alpha-ThSi2-type LaSi$_{2}$ / DFT-LDA (remark: without LO-TO splitting) / top zone-centre optical mode: 428 cm⁻¹
Al1 As1 In3 P2 Sb1 (P1) / r²SCAN / electron band mass: 0.08 m_e
F6 K1 Ta1 (R$\bar{3}$m) / G0W0+BSE / binding energy E$_{bind}$ of the lowest momentum-direct exciton: 3.848 eV / energy of the lowest optically active exciton: 8.075 eV / refractive index at 589 nm including excitonic effects: 1.459
Ba1 In3 La1 Zn1 (P3m1) / HSE12 / calculated electronic band gap: 0.00 eV
Ag1 Cu5 (P4/mmm), +1.5% uniaxial strain along [110] / r²SCAN+SOC / D(E) averaged from about 0.2 eV below to about 0.2 eV above E$_{F}$: 0.290 states/eV per atom / E(ε) − E(0): 0.769 meV per atom / uniaxial stress σ (positive in tension): 1.000 GPa
S4 Se2 Zr3 (P3m1) / HSE06+D3(BJ) / calculated electronic band gap: 1.32 eV
Br3 Cl2 In2 Tl3 (Cm), +2.4% biaxial strain in the (001) plane / r²SCAN / calculated electronic band gap: 1.92 eV
As4 Ca2 Cs1 Rb3 Sr2 (Fmm2), at 1 GPa / r²SCAN (remark: without LO-TO splitting) / top zone-centre optical mode: 215 cm⁻¹
B4 ZnO / HSE / calculated minimum vertical band gap: 2.494 eV; vs observed: band gap = 3.2 eV (bulk)
As1 In3 N1 Sb1 (P3m1), +1% uniaxial strain along [1-100] / GGA-PBEsol (remark: doubtful) / orientationally averaged unscreened plasma frequency: 2.085 eV / direction-averaged ρλ: 64.80 10⁻¹⁶ Ω m²
Cd2 La1 (P6/mmm) / r²SCAN / volume per atom: 26.7 A^3/atom
I6 Mg1 Rh1 Tl1 (P312) / PET-MAD-S 1.6 (machine-learned potential) / shear modulus (VRH average): 6.24 GPa / VRH Young's modulus: 16.21 GPa / elastic stiffness coefficient c$_{11}$: 33.34 GPa / elastic stiffness coefficient c$_{12}$: 13.80 GPa / elastic stiffness coefficient c$_{13}$: 9.70 GPa / elastic stiffness coefficient c$_{33}$: 11.08 GPa
S6 Sn1 Ta1 Zr1 (P3m1), at 1 GPa / r²SCAN+D3(BJ) / lowest optical phonon frequency at Γ (imaginary shown as negative): 27.06 cm⁻¹
B2 Ga1 In1 Sb4 (Amm2) / HSE / E$_{f}$: 0.28 eV atom⁻¹
RhPtGe (F-43m) / r²SCAN / lowest optical phonon frequency at Γ (imaginary shown as negative): 185.2 cm⁻¹
N2 Nb1 Ti1 (Pmma) / GGA-PBEsol (remark: without LO-TO splitting) / top zone-centre optical mode: 707 cm⁻¹
Ca2 P1 Pt1 (Amm2) / LDA (VWN) / D(E) averaged from about 0.2 eV below to about 0.2 eV above E$_{F}$: 0.602 states/eV per atom / mean carrier speed at the Fermi energy: 2.897 10⁵ m/s
As1 C2 S1 Zr4 (P$\bar{6}$m2) / r²SCAN / ab-plane electron-phonon resistivity at room temperature: 24.57 uOhm cm / phonon-limited resistivity along the c axis at room temperature: 87.15 uOhm cm / total EPC strength λ: 0.384 / electronic mean free path at room temperature: 5.963 nm
F1 Na3 Po1 (Pm$\bar{3}$m) / DFT-LDA / volume per atom: 20.4 A^3/atom
chalcopyrite CuAlSe$_{2}$, +2% biaxial strain in the (100) plane / GGA-PBEsol / volume per atom: 21.6 A^3/atom; vs observed: unstrained CuAlSe2 (I-42d): volume = 21.54 Å³/atom (diffraction)
Ga1 P1 Sc2 (Cmcm), +1% biaxial strain in the (001) plane, other dimensions held / MACE-MPA-0 (machine-learned potential) / lowest optical phonon frequency at Γ (imaginary shown as negative): 80.28 cm⁻¹
Pb2 S1 Se2 Zn1 (Imm2) / r²SCAN / lowest optical phonon frequency at Γ (imaginary shown as negative): 34.79 cm⁻¹ / orientationally averaged electronic relative permittivity ε$_{r}$,∞: 9.033 / polarization-averaged long-wavelength refractive index: 3.005
Ac1 As4 K2 La1 Li4 (C2/m) / r²SCAN / a-axis length: 19.08 Å / unit cell dimension b: 4.491 Å / cell length c: 7.785 Å / crystal density: 4.207 g/cc / mean distance to the closest neighbouring atom: 2.822 Å / ∠(a, c) of the conventional cell: 114.1 deg
Ca3 S4 Sb2 Te2 (R$\bar{3}$m) / r²SCAN+D3(BJ) / E$_{f}$: -1.47 eV atom⁻¹